Crystal; Symmetry; System; Method; Theoretical E_g^dir [eV]; expt.
CdZnSSe; P63mc, #186; -; HSE06; 2.246; Cd0.5Zn0.5S0.5Se0.5 (wurtzite, P63mc): band gap = 2.45 eV (film, 300 K, optical transmission)
Na2GeTeO6; R-3; on the lattice of Na2TiTeO6; TASK; 1.525; -